When Ca<sub>2</sub>CoPt<sub>3</sub> [C2/m, no. 12] is calculated with TM, the mean atomic volume is 17.6 Å³/atom.
We ran HSE06 hybrid DFT on rhombohedral aluminium carbide and found that its mean atomic volume is 11.4 Å³/atom. When it is measured, the volume is 11.42 Å³/atom (diffraction).
We ran DFT-LDA on LaPd2In [R-3m] and found that its mean atomic volume is 21.0 Å³/atom. When LaPd2In (P63/mmc) is measured, the volume is 21.84 Å³/atom (293 K, diffraction).
We ran HSE06 hybrid DFT on V<sub>2</sub>Pd<sub>8</sub>NiRu [C2/m, no. 12] and found that its mean atomic volume is 13.9 Å³/atom.
We ran HSE06 hybrid DFT on K<sub>2</sub>H<sub>2</sub>Se [C2/c, no. 15] and found that its mean atomic volume is 23.2 Å³/atom.
We ran vdW-DF-cx on ordered SnS<sub>0.8</sub>Se<sub>0.2</sub> [R-3m, no. 166] and found that its mean atomic volume is 24.4 Å³/atom.
We ran CAM-B3LYP on ordered Cd<sub>0.2</sub>Hg<sub>0.4</sub>Zn<sub>0.4</sub>Se [I-4m2, no. 119] (+2% biaxial strain in the (001) plane) and found that its mean atomic volume is 27.2 Å³/atom.
When BaSrAuP [F-43m, no. 216] is calculated with DFT (PBEsol), the mean atomic volume is 27.3 Å³/atom.
We ran PET-OMAD-S (machine-learned potential) on Zr<sub>6</sub>Ta<sub>3</sub>Ir<sub>2</sub>Rh [Cmmm, no. 65] and found that its mean atomic volume is 18.4 Å³/atom.
When Ir<sub>5</sub>Si [Cmmm, no. 65] is calculated with DFT (PBEsol), the mean atomic volume is 13.8 Å³/atom.
We ran r²SCAN+D3(BJ) on HfNbSnS<sub>6</sub> [R3, no. 146] and found that its mean atomic volume is 22.2 Å³/atom.
When InAl<sub>2</sub>PAs<sub>2</sub> [I-4m2, no. 119] is calculated with r²SCAN+D3(BJ), the mean atomic volume is 23.4 Å³/atom.
We ran DFT (PBEsol) on Ni4ZnCuAl2 [Cmmm] and found that its mean atomic volume is 11.4 Å³/atom.
When SrAl2 [P4/nmm] is calculated with DFT (PBEsol), the mean atomic volume is 25.5 Å³/atom.
When MgSn<sub>3</sub> [Pm-3m, no. 221] is calculated with vdW-DF-cx, the mean atomic volume is 25.9 Å³/atom.
When K2MnCl5Br [I4mm] is calculated with HSE06 hybrid DFT, the mean atomic volume is 27.5 Å³/atom.
We ran optPBE-vdW on AgCuIn<sub>2</sub>S<sub>2</sub>Te<sub>2</sub> [C2, no. 5] and found that its mean atomic volume is 28.4 Å³/atom.
When ordered Ga<sub>0.5</sub>Al<sub>0.5</sub>P<sub>0.5</sub>Sb<sub>0.5</sub> [R3m, no. 160] is calculated with LAK, the mean atomic volume is 25.4 Å³/atom.
When Ga<sub>2</sub>AlP<sub>2</sub>As [P-3m1, no. 164] is calculated with PET-OMat-S (machine-learned potential), the mean atomic volume is 17.7 Å³/atom.
We ran DFT (PBEsol) on Mg2ZrPt4Ge [P4/mmm] and found that its mean atomic volume is 16.0 Å³/atom.
We ran r2SCAN meta-GGA on tellurium (Te) [P3<sub>1</sub>21, no. 152] and found that its mean atomic volume is 36.5 Å³/atom. Measurements on Te (P3121) find a volume of 33.77 Å³/atom (diffraction).
When Mg2Zn2S3Se [Pm] (-0.8% uniaxial strain along [010]) is calculated with r²SCAN-L, the mean atomic volume is 21.7 Å³/atom.
When SrAuZnSi2 [I-4m2] is calculated with HSE06 hybrid DFT, the mean atomic volume is 19.4 Å³/atom.
We ran DFT-LDA on strontia (SrO) [P6<sub>3</sub>/mmc, no. 194] and found that its mean atomic volume is 19.3 Å³/atom. In the lab, SrO (Fm-3m) shows a volume of 14.99 Å³/atom (diffraction).